When GeO2 (P42/mnm) is measured, the volume is 9.21 Å³/atom (diffraction). With SevenNet-0 (machine-learned potential), we obtain for tetragonal GeO₂ a cell volume per atom of 10 A^3/atom.
Calculations on Ba₃SnO₄ (Pmm2) with GGA-PBEsol yield an isotropic shear modulus μ (Hill approximation) of 30.82 GPa, an E_VRH of 80.54 GPa, a ν_VRH of 0.306, a polycrystalline longitudinal sound velocity of 4.141 km s⁻¹ and a polycrystalline shear wave velocity of 2.187 km s⁻¹.